First-principles data

SevenNet-0 (machine-learned potential) gives Y3AlO6 (R3) a volume per atom of 13.1 A^3/atom. DFT-LDA predicts that tetragonal Br$_6$K$_2$PbSn (P4/m) (P = 4 GPa) has a volume per atom of 30.8 A^3/atom. PET-MAD-S 1.6 (machine-learned potential) gives KCdSb (P4/nmm) a volume per atom of 32.0 A^3/atom. GGA-PBE predicts that cubic Gd$_3$InN (Pm$\bar{3}$m) has a volume per atom of 23.3 A^3/atom. Experiment gives Gd3InN (Pm-3m) a volume of 23.00 Å³/atom (diffraction). SevenNet-l3i5 (machine-learned potential) gives monoclinic CGeSn$_2$ (Cm) a volume per atom of 22.1 A^3/atom. GGA-PBE predicts that orthorhombic B$_6$Fe$_8$Pr$_3$ (Fmmm) has a volume per atom of 12.1 A^3/atom. PET-OMAD-S (machine-learned potential) gives cubic Pb$_3$Sr (Pm$\bar{3}$m) (biaxially strained by +2% in the (111) plane) a volume per atom of 31.0 A^3/atom. As measured, unstrained Pb3Sr (P4/mmm) has a volume of 30.84 Å³/atom (diffraction). AM05 gives half-Heusler NiSbSc a volume per atom of 18.2 A^3/atom. PBE+U gives tetragonal Ca$_2$FeGe$_2$O$_7$ (P$\bar{4}$2$_1$m) a volume per atom of 14.5 A^3/atom. DFT-LDA gives trigonal GeSb$_2$Sc$_2$Se$_7$ (P$\bar{3}$m1) a volume per atom of 23.7 A^3/atom. GGA-PBEsol predicts that orthorhombic GeO$_8$SiSn$_2$ (Imm2) has a volume per atom of 10.4 A^3/atom. DFT-LDA predicts that trigonal Mo$_2$SSe$_2$Te (P3m1) (biaxially strained by +1.5% in the (0001) plane) has a volume per atom of 20.6 A^3/atom. rev-vdW-DF2 gives Ge2InSbTe5 (P3m1) (+1% uniaxial strain along [11-20]) a volume per atom of 29.9 A^3/atom. PBE+D3(BJ) predicts that Zr2N2ClBr (Pmm2) has a volume per atom of 20.5 A^3/atom. PBE+D3(BJ) gives trigonal MoNbS$_3$Se (P3m1) a volume per atom of 18.6 A^3/atom. GGA-PBEsol gives orthorhombic ordered Ge$_{1.5}$Si$_{1.5}$C (Pmm2) (biaxially strained by +2.4% in the (001) plane) a volume per atom of 16.0 A^3/atom.